r2SCAN meta-GGA predicts that the (100) surface of ordered Mn2Ga0.5Al0.5 in Cmmm (slab thickness = 7.8 Å) (remark: doubtful) has a net magnetic moment of 0.00 μB per atom.
DFT-LDA predicts that the point defect P(O) (site 2 of 2) in fergusonite LaNbO4 in C2/c (sublattice concentration 1/16) has a calculated widest gap near the Fermi level of 1.021 eV and a calculated gap between filled and empty levels of 0.191 eV. In experiments on LaNbO4 (C2/c), the optical gap is 4.35 eV (from a fit that allows for excitons, at an unstated temperature, by diffuse reflectance, on a powder).